vanadyl molybdate (VMoO₅) [P4/n, tetragonal] by PBE0 => volume 14.6 Å3/atom; vs experimental value: volume 13.30 Å³/atom (diffraction)
hcp rhenium by BLYP => volume 15.5 Å3/atom; vs experimental value: volume 14.71 Å³/atom (diffraction)
α-Sb₅O₇I by HSE06+D3 => volume 18.3 Å3/atom; vs experimental value: volume 19.20 Å³/atom (diffraction)
potassium triniobate (KNb₃O₈) [Cmcm, orthorhombic] by vdW-DF-cx => volume 15.1 Å3/atom; vs experimental value: volume 14.91 Å³/atom (diffraction)
kesterite Cu2ZnGeS4 [I-4] by vdW-DF2 => volume 21.0 Å3/atom
Ag₂VI₃O₁₁ [Pbca, orthorhombic] by r2SCAN+rVV10 => volume 13.8 Å3/atom
hausmannite (manganomanganic oxide) by AM05 => volume 10.8 Å3/atom; vs experimental value: volume 11.21 Å³/atom (diffraction)
rock-salt LaN [Fm-3m] by optB86b-vdW => volume 18.4 Å3/atom; vs experimental value: volume 18.62 Å³/atom (diffraction)
Ba(IO3)2·H2O [C2/c] by revTPSS => volume 15.1 Å3/atom; vs experimental value: volume 14.91 Å³/atom (diffraction)
tetragonal LaOCl [P4/nmm] by HSE06+D3 => volume 18.8 Å3/atom; vs experimental value: volume 19.47 Å³/atom (293 K, diffraction)
potassium lutetium double tungstate (KLuW₂O₈) [C2/c, monoclinic] by r2SCAN+D4 => volume 12.7 Å3/atom; vs experimental value: volume 12.85 Å³/atom (293 K, diffraction)
Sr2(VO)3(SeO3)5 [Pnma] by B3LYP => volume 15.4 Å3/atom; vs experimental value: volume 14.57 Å³/atom (293 K, diffraction)
Bi₂Ge₃O₉ [P6₃/m, hexagonal] by vdW-DF2 => volume 16.4 Å3/atom; vs experimental value: volume 14.86 Å³/atom (diffraction)
iron(II) orthosilicate (Fe₂SiO₄) [Pnma, orthorhombic] by AM05 => volume 10.3 Å3/atom; vs experimental value: volume 10.96 Å³/atom (296 K, diffraction)
double perovskite strontium aluminum niobate by revPBE+D3 => volume 11.9 Å3/atom
dolerophanite (copper(II) oxysulfate) by BLYP => volume 13.1 Å3/atom; vs experimental value: volume 11.94 Å³/atom (diffraction)